First-principles data

[SevenNet-0 (machine-learned potential)] Mn3CuZn4 (Im-3m, no. 229), under biaxial strain of -2% in the (111) plane: volume per atom = 13 Å3/atom
[LDA] Ni2In3 (P-3m1, no. 164), under biaxial strain of +2% in the (0001) plane (remark: doubtful): ΔE vs. the undeformed cell = 9.488 meV/atom
[r2SCAN] MgCdSnGeO6 (R3), -3% biaxial strain in the (0001) plane: me* = 0.27 m0
[PBEsol] TaTeSe, sheet, +2.4% uniaxial strain in its plane, at right angles to a shortest lattice vector: work function Φ = 5.0 eV
[PW91] ZrTaC2 (R-3m, no. 166), uniaxial strain ∥ [0001]: -1.2%: density of electronic states g(E) within roughly 0.2 eV on either side of the Fermi level = 0.278 states/eV per atom, mean Fermi speed = 7.262 10⁵ m/s
[PET-MAD-S 1.6 (machine-learned potential)] ordered Zr0.5Ti0.5O2 (Pmn21, no. 31), under biaxial strain of +1% in the (001) plane: ΔE vs. the undeformed cell = 1.095 meV/atom, half-trace of the in-plane stress tensor (compression negative) = 0.935 GPa
[r2SCAN] DyLaRu6C4 (P6/mmm, no. 191) (remark: doubtful: the run may have ended in a false, metastable or unconverged electronic or spin state): density of electronic states g(E) within roughly 0.4 eV on either side of the Fermi level = 0.569 states/eV per atom, spin polarization near the Fermi level = -40.38 %, highest spin magnetic moment among all atomic sites = 4.700 μB
[r2SCAN] TaSiC2 (Pm): density of electronic states g(E) within roughly 0.4 eV on either side of the Fermi level = 0.316 states/eV per atom
[PBE] ScAl3O6 (Cm): volume per atom = 10 Å3/atom
[PBE+D3] InAlO3 (R3c, no. 161) (remark: doubtful: it includes the strain energy of another functional's geometry): formation energy per atom = -2.3 eV per atom
[r2SCAN] TiVW2N2 (C2221, no. 20), under biaxial strain of -3% in the (001) plane: maximum first-shell W–neighbour separation r_max = 2.130 Å, strain component in the direction normal to (001) = 2.176 %
[MACE-MPA-0 (machine-learned potential)] Cr3MnAs4 (P2/m, no. 10): bulk modulus B0 = 78 GPa
[HSE06] YMoSe3 (P3m1, no. 156): magnetization M = 0.4 Bohr magnetons per atom
[Tersoff (force field)] 3C-carborundum: volume per atom = 10 Å3/atom; vs expt.: volume = 10.35 Å³/atom (diffraction)
[PBE+D3] GaAlAsSb (P3m1, no. 156): formation energy per atom = -0.2 eV per atom
[HSEsol] Li2ThN2 (P-3, no. 147), under 3 GPa: calculated smallest direct gap = 3.427 eV